* B2NP (space group Amm2): r2SCAN+D4 electron effective mass 0.48 m_0
* orthorhombic Ni₂SnP (space group Pnma): GGA-PBE largest atomic spin magnetic moment 0.000 μ_B
* Ba2TiSnO6 (space group P4/mmm): r2SCAN meta-GGA atomic volume 13.5 Å3/atom
* tetragonal NaZnAs (space group P4/nmm), +1.5% biaxial strain in the (001) plane: GGA-PBEsol atomic volume 20.4 Å3/atom
* TiWCoAl (space group Pmmm): GGA-PBE electronic density of states near the Fermi level (within about 0.2 eV) 1.067 states/eV per atom, average Fermi velocity 3.095 10⁵ m/s
* rhombohedral hafnium(IV) carbide (HfC) (space group R3m): PET-MAD-S 1.6 (machine-learned potential) atomic volume 15.8 Å3/atom
* rhombohedral Pb₃Ge₇ (space group R3m): AM05 (remark: doubtful: it includes the strain energy of another functional's geometry) formation energy from the elements 0.22 eV/atom
* trigonal Cs₂PtC₂ (space group P-3m1): GGA-PBE atomic volume 30.2 Å3/atom; vs observed: volume = 28.71 Å³/atom (diffraction)